Simulation summary

TPSS predicts that MnIrCoSn (space group F-43m, #216) has a volume of 14.5 Å^3/atom.

r²SCAN+D3(BJ)-ATM predicts that CuIn5 (space group P4/mmm) (-4.5% biaxial strain in the (100) plane) has a volume of 22.2 Å^3/atom.

HSE06 predicts that V4N (space group Pm-3m, #221) (+1% biaxial strain parallel to (110)) has a volume of 11.5 Å^3/atom.

SevenNet-l3i5 (machine-learned potential) predicts that AgPt7 (space group R-3m, #166) has a volume of 15.9 Å^3/atom.

LDA gives TiTaFeCo (space group F-43m, #216) (remark: doubtful) a volume of 12.9 Å^3/atom.

Experiment gives C14H14N4O6 (P-1) at ambient pressure a volume of 8.87 Å³/atom (100 K, diffraction). r²SCAN+D3(BJ) gives C14H14N4O6 (space group P-1, #2) (1.5 GPa) a volume of 8.1 Å^3/atom.

r²SCAN+D3(BJ) predicts that C22Cl14 (space group C2/m, #12) has a volume of 17.8 Å^3/atom.

r2SCAN predicts that Ag2CdGeS2Se2 (space group Fmm2, #42) has a volume of 24.7 Å^3/atom.